Computed values

Compound & Symmetry & Case & Functional & Remark & Result & experiment \\
\hline
hexagonal Mn3Ge & P63/mmc & +2.4% biaxial strain in the (11-20) plane & r2SCAN & - & lowest optical phonon at the zone centre (negative if imaginary) 107.6 cm⁻¹ & - \\
K$_6$OPo$_2$ & P$\bar{3}$m1, no. 164 & - & r2SCAN & - & static dielectric constant 8.7 & - \\
orthorhombic lanthanum indate & Pnma, no. 62 & - & vdW-DF3-opt2 & - & volume 14.1 Å³/atom & volume 13.97 Å³/atom (295 K, diffraction) \\
Ni5AsTe2 & I4/mmm & - & SG4 & - & density of states within about 0.2 eV of the Fermi level 0.731 states/eV per atom & - \\
NaBrF$_2$ & P6$_3$/mmc, no. 194 & at 8 gigapascals & PBEsol & doubtful & static dielectric constant 5.0 & - \\
mercury(II) cyanamide & P2$_1$/c, no. 14 & - & r²SCAN+rVV10 & - & formation energy 0.40 eV/atom & HgCN2 (phase not stated): formation enthalpy 276 kJ/mol (298 K) \\
LuBiO2I2 & P4mm & - & LDA & doubtful & hole mass (harmonic mean over directions) 0.581 m_e & - \\
AlB2N3 & Cm & at 5 GPa & LDA & - & volume 8.2 Å³/atom & - \\
ZnSbP & I2$_1$2$_1$2$_1$, no. 24 & - & HISS+SOC & - & computed band gap 0.55 eV & - \\
MoPtNi2 & Pmm2 & - & HSE12s & doubtful: it includes the strain energy of another functional's geometry & energy relative to the I-4m2 structure 43.57 meV/atom & - \\
Cs$_4$Cd$_2$SeS$_3$ & Cm, no. 8 & - & HSE06 & - & volume 36.5 Å³/atom & - \\
AlCo$_2$Ni & P4/mmm, no. 123 & - & r²SCAN+SOC & - & density of states within about 0.2 eV of the Fermi level 0.656 states/eV per atom; largest spin moment on one atom 1.653 μB; largest orbital moment on one atom, in size 0.067 μB & - \\
Mg3CdCu2 & P4/mmm & - & PBEsol & - & resistivity times mean free path, ρλ (in the basal plane) 9.171 10⁻¹⁶ Ω m²; resistivity times mean free path, ρλ (along c) 8.994 10⁻¹⁶ Ω m²; Poisson's ratio (Hill average) 0.307 & - \\
MgCdZnSe3 & R3m & - & r2SCAN & - & density 4.688 g/cm³; mean distance to the nearest neighbour 2.531 Å; lattice constant a 4.175 Å; lattice constant c 30.91 Å; mean distance from the Se site to its 4 nearest neighbours 2.565 Å & - \\
LiCaYF6 & P3 & - & r2SCAN & - & bulk modulus 86 GPa & - \\
Mn2CoGa & F-43m & +2.4% biaxial strain in the (001) plane & LDA & doubtful & volume 11.1 Å³/atom & - \\